Computed values

Crystal, Symmetry, lab value, Theory, Result
KInSe2, I-42d, KInSe2 (C2/c): volume = 31.17 Å³/atom (diffraction), r2SCANh, atomic volume 32.6 Å^3/atom
In2CrBr4, Cmce, -, r2SCAN+rVV10, ΔEf -0.80 eV per atom
MnVO3, P1, -, HSE06 hybrid DFT, largest local moment 4.14 μB; magnetic polarization J 1.36 T
Ba2HfS4, I4/mmm, -, r2SCAN+D3, atomic volume 27.2 Å^3/atom